Calculated properties

We ran SevenNet-l3i5 (machine-learned potential) on CGe2Si3 in Imm2, orthorhombic (remark: doubtful: it relaxed to a cell whose proportions differ from the given one's by over 8%) and found that its highest zone-centre vibration of the computed cell is 654.4 cm⁻¹ and its energy of mixing from Si5C and Ge5C in the Imm2 structure is -110.9 meV/atom. In experiments on Ni2P (P-62m), the volume is 11.17 Å³/atom (diffraction). When Ni2P in Fm-3m, cubic is calculated with OFR2, the volume is 11.7 Å³ per atom. When MgAg2SnS4 in I-42m is calculated with TPSS (remark: doubtful: it includes the strain energy of another functional's geometry), the energy of formation is -0.52 eV per atom. We ran PBEsol+D3(BJ) on Ga3In3S3SeTe2 in P31m, trigonal and found that its volume is 25.3 Å³ per atom. We ran r²SCAN on Ba2I2MgSe2 in I4/mmm, tetragonal and found that its mean electron mass is 0.46 electron masses. When ordered Sn0.3Ge0.1Si0.6 in R3m, rhombohedral is calculated with HISS, the theoretical band gap is 0.63 eV. We ran WC on BaGe3Zn in I4mm, tetragonal and found that its density of states within about 0.2 eV of the Fermi level is 0.312 states/eV per atom. When Ta5V in P4/mmm, tetragonal (+3% strain along [110], no Poisson relaxation) is calculated with GGA-PBEsol (remark: without LO-TO splitting), the top optical phonon is 201 cm⁻¹. We ran MACE-MPA-0 (machine-learned potential) on Pt2AuIn in P4/mmm and found that its bulk modulus is 170 GPa. When BiCaSn2 in P4/mmm, tetragonal is calculated with LAK (remark: doubtful: it includes the strain energy of another functional's geometry), the energy of formation is -0.18 eV per atom. Experimentally, unstrained CaIn2O4 (Pnma) has a band gap of 3.2 eV (powder, approximate, RuO2-loaded photocatalyst). We ran DFT-LDA on CaIn2O4 in Fd-3m, cubic (constrained to the CaY2O4 lattice) and found that its theoretical smallest direct gap is 1.527 eV. We ran HSE on SiTa2 in P-3m1, trigonal (under biaxial strain of -3% in the (10-10) plane) and found that its density of states within about 0.2 eV of the Fermi level is 0.277 states/eV per atom, its mean Fermi velocity is 6.178 10⁵ m/s, its energy relative to the unstrained cell is 14.78 meV/atom and its mean in-plane stress, positive in tension is -5.198 GPa. Measurements on unstrained S2V (P-3m1) find a highest zone-centre phonon of 390 cm⁻¹ (powder, 5 K, far-infrared absorption in a CsI pellet). When 1T-S2V in P-3m1, trigonal (uniaxial strain ε = +1.2% along [11-20]) is calculated with rVV10 (remark: without LO-TO splitting), the top optical phonon is 390 cm⁻¹. We ran r²SCAN on ordered Cs0.75Rb0.25Sr0.5Ca0.5As in Fmm2, orthorhombic and found that its energy of formation is -1.02 eV per atom. Experiment gives S2Si (bulk chain structure of edge-sharing tetrahedra, Ibam) at ambient pressure a highest zone-centre phonon of 630 cm⁻¹ (Raman). When S2Si in P3_221, trigonal (at 4.5 GPa) is calculated with HSE (remark: without LO-TO splitting), the top optical phonon is 577 cm⁻¹. We ran PET-OMAD-S (machine-learned potential) on CaSe3Sr2 in P-3m1, trigonal and found that its lowest optical phonon at the zone centre (negative if imaginary) is 78.58 cm⁻¹, its mean lattice thermal conductivity at 300 K is 7.112 W/(m K), its lattice thermal conductivity across the c axis at 300 K is 7.211 W/(m K), its lattice thermal conductivity along the c axis at 300 K is 6.912 W/(m K) and its mean lattice thermal conductivity at 300 K with a single isotope of each element is 7.393 W/(m K). When K2AgIrH6 in P-3m1 is calculated with r²SCAN-L, the energy of formation is -0.34 eV per atom. When AgAlHg2Se4 in I-42m, tetragonal is calculated with vdW-DF3-opt2, the volume is 26.9 Å³ per atom. We ran PET-OMat-S (machine-learned potential) on GePRu2Sr in I4mm, tetragonal and found that its shear modulus (Hill average) is 58.91 GPa, its Young's modulus (Hill average) is 139.8 GPa, its elastic constant C11 is 201.7 GPa, its elastic constant C12 is 68.01 GPa, its elastic constant C13 is 35.86 GPa and its elastic constant C33 is 75.61 GPa. When CGe3SnTi3 in P3m1, trigonal is calculated with SevenNet-0 (machine-learned potential) (remark: without LO-TO splitting), the top optical phonon is 747 cm⁻¹. When Fe2Ga2S5 in P-3m1, trigonal (+2.4% strain along [11-20], no Poisson relaxation) is calculated with rMS-RPBEl (remark: not the ground state), the largest spin moment on one atom is 3.528 μB. When AcH6Rh in R-3m, rhombohedral (-3% (0001) biaxial strain, out-of-plane dimension fixed) is calculated with r²SCAN (remark: without LO-TO splitting), the top optical phonon is 2028 cm⁻¹. We ran HSE on Ag2CsFrTe2 in P-3m1, trigonal and found that its mean electron mass is 0.13 electron masses. We ran rev-vdW-DF2 on AgAlS3Zn in Cm, monoclinic and found that its volume is 20.7 Å³ per atom.